At the r²SCAN level, triclinic AuAgK<sub>2</sub>Cs<sub>2</sub>Sb<sub>2</sub> (P-1, triclinic) shows a m<sub>h</sub>* (harmonic average over directions) of 3.165 m_e, a highest Γ-point phonon frequency of the simulation cell of 187.3 cm-1 and an energy of mixing ΔE<sub>mix</sub> (reference states: CsKAgSb and CsKAuSb, both in space group P21/m) of 0.222 meV per atom.
According to DFT-LDA, ZrInAl2 (P4/mmm) has an average volume per atom of 18.0 Å3/atom.
According to r2SCAN+D3(BJ), h-GaTe (shear strain of +3.6% between the [11-20] and [1-100] directions) (remark: without LO-TO splitting) has an ω<sub>max</sub>(Γ) of 288 cm-1. In experiments on GaTe (P63/mmc), the highest zone-centre phonon is 287.3 cm⁻¹ (film, 9 nm, Raman).
At the LC-ωPBE level, cubic FeEu<sub>2</sub>H<sub>6</sub> (Fm-3m, cubic) shows an average volume per atom of 10.8 Å3/atom.
At the LAK level, chalcopyrite GaAgSe<sub>2</sub> (pressurized to 6 GPa) shows an average volume per atom of 24.0 Å3/atom. Experimentally, GaAgSe2 (I-42d) at ambient pressure has a volume of 24.26 Å³/atom (diffraction).
According to vdW-DF-C09, orthorhombic AlCd<sub>2</sub> (Cmmm, orthorhombic) has a density of states within about 0.2 eV of the Fermi energy of 0.322 states/eV per atom.
At the AM05 level, rutile-type RuO<sub>2</sub> (uniaxially strained by +0.5% along [100]) shows an average volume per atom of 10.3 Å3/atom. In experiments on unstrained RuO2 (P42/mnm), the volume is 10.45 Å³/atom (diffraction).
According to GGA-PBEsol, Cu2PbTe3 (Cm) has an average volume per atom of 28.9 Å3/atom.
According to GGA-PBEsol, Al3InS6 (Cm) (+3% biaxial strain in the (001) plane, other dimensions held) has a calculated direct band gap of 2.373 eV.
According to GGA-PBEsol, tetragonal SnHf<sub>2</sub> (I4/mcm, tetragonal) has an E<sub>form</sub> of -0.35 eV atom⁻¹.
At the MACE-MPA-0 (machine-learned potential) level, rhombohedral ZnAgAu<sub>2</sub> (R-3m, rhombohedral) shows an elastic stiffness coefficient c<sub>44</sub> of 25.45 GPa, a ν<sub>H</sub> of 0.411, a v<sub>L</sub> (polycrystal) of 3.033 km/s, a v<sub>t</sub> (polycrystal) of 1.180 km/s and a Debye temperature from elastic wave velocities of 153.8 K.
At the HSE level, cubic AgCuSrBa (F-43m, cubic) shows a bulk modulus of 24 GPa.
At the PET-OMAD-S (machine-learned potential) level, Sc2YN3 (P21/m) shows a bulk modulus of 186 GPa.
According to PET-OMat-S (machine-learned potential), tetragonal Li<sub>2</sub>NaRbSe<sub>2</sub> (P4mm, tetragonal) (remark: without LO-TO splitting) has an ω<sub>max</sub>(Γ) of 381 cm-1.
At the HSE03 level, cubic Tl<sub>2</sub>PdF<sub>6</sub> (Fm-3m, cubic) (uniaxially strained by -1.5% along [110]) shows a calculated direct band gap of 2.696 eV.
According to HSE, tetragonal Ni<sub>2</sub>Ta<sub>5</sub> (I4/mmm, tetragonal) has a calculated bandgap energy of 0.00 eV.